Calculations on Mg2SiO4 (magnesium orthosilicate) (Cmc2_1, no. 36) (at 10 GPa) with r²SCAN yield an a-axis lattice constant of 2.724 Å, a b of 9.209 Å, a unit-cell edge length c of 9.234 Å, a ρ of 4.035 g/cm3, an average nearest-neighbor distance of 1.823 Å and a shortest Si–X distance (X in the first shell) of 1.695 Å. Experiment gives Mg2SiO4 (olivine, Pnma) at ambient pressure a density of 3.224 g/cm³ (single crystal, 298 K, bulk density of crystal). Calculations on InAl3Ga3P4Sb3 (Cm) with HSE yield an a-axis lattice constant of 13.69 Å, a b of 4.099 Å, a unit-cell edge length c of 12.27 Å, a ρ of 4.331 g/cm3, an average nearest-neighbor distance of 2.445 Å and a lattice angle β of the conventional cell of 95.47 °. Calculations on Al3 As3 In2 P2 (Imm2, no. 44) with r²SCAN yield an a-axis lattice constant of 4.074 Å, a b of 4.074 Å, a unit-cell edge length c of 28.87 Å, a ρ of 4.140 g/cm3, an average nearest-neighbor distance of 2.471 Å and a shortest P–X distance (X in the first shell) of 2.417 Å. Calculations on Ag2 Cd1 Ge1 Te4 (I-4, no. 82) with r²SCAN yield an a-axis lattice constant of 6.427 Å, a unit-cell edge length c of 12.51 Å, a ρ of 5.856 g/cm3 and an average nearest-neighbor distance of 2.692 Å. With r²SCAN, we obtain for Ag1 Au1 Ga1 Y1 (Imm2, no. 44) an a-axis lattice constant of 4.792 Å, a b of 4.790 Å, a unit-cell edge length c of 6.812 Å, a ρ of 9.843 g/cm3, an average nearest-neighbor distance of 2.938 Å and a mean Ga–neighbor distance (8 nearest neighbors) of 2.939 Å. With r²SCAN, we obtain for Al2 In1 Ir2 Ni1 Ti3 (Amm2, no. 38) an a-axis lattice constant of 3.045 Å, a b of 12.51 Å, a unit-cell edge length c of 7.230 Å, a ρ of 9.113 g/cm3 and an average nearest-neighbor distance of 2.529 Å. Calculations on LiO (lithium peroxide) (P-6m2, no. 187) with r²SCAN yield an a-axis lattice constant of 3.087 Å, a unit-cell edge length c of 3.933 Å, a ρ of 2.347 g/cm3, an average nearest-neighbor distance of 1.789 Å, a shortest Li–X distance (X in the first shell) of 1.940 Å and a maximum distance from Li to its first-shell neighbors of 2.148 Å. Experiment gives LiO (P63/mmc) a density of 2.31 g/cm³. Calculations on C1 N3 Zr4 (R-3m, no. 166) (at 3 GPa) with r²SCAN yield an a-axis lattice constant of 3.255 Å, a unit-cell edge length c of 31.87 Å, a ρ of 7.139 g/cm3, an average nearest-neighbor distance of 2.290 Å, a shortest C–X distance (X in the first shell) of 2.296 Å and a maximum distance from C to its first-shell neighbors of 2.296 Å. With r²SCAN, we obtain for β-tin (I4_1/amd, no. 141) ([110] axis strained uniaxially by -3%) an a-axis lattice constant of 5.801 Å, a unit-cell edge length c of 3.236 Å, a ρ of 7.245 g/cm3, an average nearest-neighbor distance of 3.011 Å, a shortest Sn–X distance (X in the first shell) of 3.011 Å and a maximum distance from Sn to its first-shell neighbors of 3.236 Å. Experiment gives unstrained Sn (white tin, I41/amd) a density of 7.3 g/cm³ (293 K). Experiment gives unstrained Sn (β, I41/amd) a = 5.831, c = 3.182 Å. With r²SCAN, we obtain for Al1 B1 N2 (Pmc2_1, no. 26) an a-axis lattice constant of 2.825 Å, a b of 5.003 Å, a unit-cell edge length c of 4.554 Å, a ρ of 3.396 g/cm3, an average nearest-neighbor distance of 1.659 Å and a shortest B–X distance (X in the first shell) of 1.558 Å. Calculations on In2 Mg1 Se6 Zn2 (P1, no. 1) with HSE yield an a-axis lattice constant of 7.122 Å, a b of 7.122 Å, a unit-cell edge length c of 7.830 Å, a ρ of 4.836 g/cm3, an average nearest-neighbor distance of 2.501 Å and a shortest Zn–X distance (X in the first shell) of 2.394 Å. With r²SCAN, we obtain for ordered CaS0.5Se0.5 (P4/mmm, no. 123) (+1.5% biaxial strain parallel to (001)) an a-axis lattice constant of 4.183 Å, a unit-cell edge length c of 5.798 Å, a ρ of 3.130 g/cm3, an average nearest-neighbor distance of 2.899 Å, a shortest Ca–X distance (X in the first shell) of 2.899 Å and a maximum distance from Ca to its first-shell neighbors of 2.958 Å. Calculations on Ni1 Si2 Y2 Zn1 (Pmm2, no. 25) (at 10 GPa) with r²SCAN (remark: doubtful: the cell's symmetry or starting geometry may have kept it from a lower structure) yield an a-axis lattice constant of 4.002 Å, a b of 3.697 Å, a unit-cell edge length c of 6.943 Å, a ρ of 5.788 g/cm3, an average nearest-neighbor distance of 2.488 Å and a shortest Zn–X distance (X in the first shell) of 2.351 Å. Calculations on W2MoC2Si (Cm) with GGA-PBEsol yield an a-axis lattice constant of 8.070 Å, a b of 2.949 Å, a unit-cell edge length c of 6.020 Å, a ρ of 12.12 g/cm3, an average nearest-neighbor distance of 2.198 Å and a lattice angle β of the conventional cell of 99.42 °. Calculations on ordered Mg0.5Zn0.5O (C2/m, no. 12) ([010] axis strained uniaxially by -2%) with r²SCAN yield an a-axis lattice constant of 9.976 Å, a b of 2.938 Å, a unit-cell edge length c of 5.216 Å, a ρ of 5.364 g/cm3, an average nearest-neighbor distance of 2.096 Å and a shortest Mg–X distance (X in the first shell) of 2.081 Å. With r²SCAN, we obtain for CrNb2CN2 (Immm) an a-axis lattice constant of 3.087 Å, a b of 4.334 Å, a unit-cell edge length c of 9.327 Å, a ρ of 7.394 g/cm3, an average nearest-neighbor distance of 2.134 Å and a shortest Nb–X distance (X in the first shell) of 2.147 Å. With r²SCAN, we obtain for As2 Ge2 Nb1 Ti1 (P4mm, no. 99) an a-axis lattice constant of 3.563 Å, a unit-cell edge length c of 7.936 Å, a ρ of 7.185 g/cm3, an average nearest-neighbor distance of 2.641 Å and a mean Nb–neighbor distance (9 nearest neighbors) of 2.748 Å. With r²SCAN, we obtain for Cs2Na2SeTe (P4mm) an a-axis lattice constant of 5.152 Å, a unit-cell edge length c of 8.393 Å, a ρ of 3.864 g/cm3, an average nearest-neighbor distance of 3.274 Å and a mean Cs–neighbor distance (9 nearest neighbors) of 3.870 Å. Calculations on N3 Nb1 Ta2 (Cm, no. 8) with r²SCAN yield an a-axis lattice constant of 7.693 Å, a b of 2.941 Å, a unit-cell edge length c of 5.854 Å, a ρ of 12.73 g/cm3, an average nearest-neighbor distance of 2.219 Å and a lattice angle β of the conventional cell of 102.0 °. Calculations on Au1 In1 Ni1 (Imma, no. 74) ([010] axis strained uniaxially by +1%) with r²SCAN yield an a-axis lattice constant of 5.524 Å, a b of 6.706 Å, a unit-cell edge length c of 5.946 Å, a ρ of 11.17 g/cm3, an average nearest-neighbor distance of 2.632 Å and a shortest Ni–X distance (X in the first shell) of 2.632 Å. With GGA-PBEsol, we obtain for Ge1 Hf1 Se1 (P4/nmm, no. 129) an a-axis lattice constant of 3.673 Å, a unit-cell edge length c of 8.125 Å, a ρ of 10.00 g/cm3 and an average nearest-neighbor distance of 2.712 Å. In the lab, Ge1 Hf1 Se1 (P4/nmm) shows a = 3.69, c = 8.2 Å and a density of 9.8 g/cm³ (tetragonal, X-ray density from lattice parameters). With HSE, we obtain for Al1 Fe4 Si2 V1 (R-3m, no. 166) (-2.25% biaxial strain parallel to (10-10)) an a-axis lattice constant of 3.915 Å, a unit-cell edge length c of 18.71 Å, a ρ of 7.300 g/cm3, an average nearest-neighbor distance of 2.331 Å, a shortest V–X distance (X in the first shell) of 2.314 Å and a maximum distance from V to its first-shell neighbors of 2.398 Å. With r²SCAN+D3(BJ), we obtain for S1 Se1 Te2 Zr2 (P3m1, no. 156) ([11-20] axis strained uniaxially by -0.8%) an a-axis lattice constant of 3.764 Å, a unit-cell edge length c of 13.38 Å, a ρ of 5.580 g/cm3, an average nearest-neighbor distance of 2.768 Å, a shortest S–X distance (X in the first shell) of 2.611 Å and a maximum distance from S to its first-shell neighbors of 2.614 Å. Calculations on Mn2 Sc1 Si2 (I4/mmm, no. 139) with r²SCAN yield an a-axis lattice constant of 3.761 Å, a unit-cell edge length c of 10.39 Å, a ρ of 4.768 g/cm3, an average nearest-neighbor distance of 2.464 Å and a mean Mn–neighbor distance (4 nearest neighbors) of 2.359 Å. With r²SCAN, we obtain for ordered MgSe0.5Te0.5 (I-42d, no. 122) (at 1.5 GPa) an a-axis lattice constant of 6.137 Å, a unit-cell edge length c of 12.22 Å, a ρ of 3.682 g/cm3, an average nearest-neighbor distance of 2.608 Å, a shortest Mg–X distance (X in the first shell) of 2.559 Å and a maximum distance from Mg to its first-shell neighbors of 2.755 Å. Calculations on H2HgF4 (C2/m) (at 1.5 GPa) with HSE06+D3 yield an a-axis lattice constant of 9.678 Å, a ρ of 5.924 g/cm3 and an average nearest-neighbor distance of 1.262 Å. Calculations on Ir1 Si1 Y2 (Amm2, no. 38) ([001] axis strained uniaxially by +1%) with r²SCAN yield an a-axis lattice constant of 3.908 Å, a b of 4.201 Å, a unit-cell edge length c of 10.75 Å, a ρ of 7.493 g/cm3, an average nearest-neighbor distance of 2.718 Å and a shortest Ir–X distance (X in the first shell) of 2.465 Å. With HSE, we obtain for ordered Si1.5Ge0.5C3 (Cm, no. 8) (-1.5% biaxial strain parallel to (100)) an a-axis lattice constant of 15.69 Å, a b of 2.982 Å, a unit-cell edge length c of 4.344 Å, a ρ of 3.889 g/cm3, an average nearest-neighbor distance of 1.721 Å and a shortest C–X distance (X in the first shell) of 1.606 Å. With HSE, we obtain for black orthorhombic cesium lead iodide (-1% biaxial strain parallel to (001)) an a-axis lattice constant of 10.69 Å, a b of 4.813 Å, a unit-cell edge length c of 18.25 Å, a ρ of 5.099 g/cm3, an average nearest-neighbor distance of 3.333 Å and a shortest Cs–X distance (X in the first shell) of 3.943 Å. As measured, CsPbI3 (Pnma) has a = 10.45, b = 4.796, c = 17.76 Å (single crystal, 295 K, single-crystal X-ray diffraction, on the paper's own axes). With r²SCAN, we obtain for Ag1 Si2 Sr1 Zn1 (I-4m2, no. 119) an a-axis lattice constant of 4.321 Å, a unit-cell edge length c of 10.47 Å, a ρ of 5.386 g/cm3 and an average nearest-neighbor distance of 2.639 Å. With r²SCAN, we obtain for Al1 In1 P1 Sb1 (R3m, no. 160) (-3.6% biaxial strain parallel to (0001)) an a-axis lattice constant of 4.076 Å, a unit-cell edge length c of 21.60 Å, a ρ of 4.722 g/cm3, an average nearest-neighbor distance of 2.524 Å, a shortest Al–X distance (X in the first shell) of 2.449 Å and a maximum distance from Al to its first-shell neighbors of 2.649 Å. With r²SCAN, we obtain for ZnTiN2 (zinc titanium nitride) (I-42d, no. 122) an a-axis lattice constant of 4.583 Å, a unit-cell edge length c of 9.142 Å, a ρ of 4.886 g/cm3 and an average nearest-neighbor distance of 1.955 Å.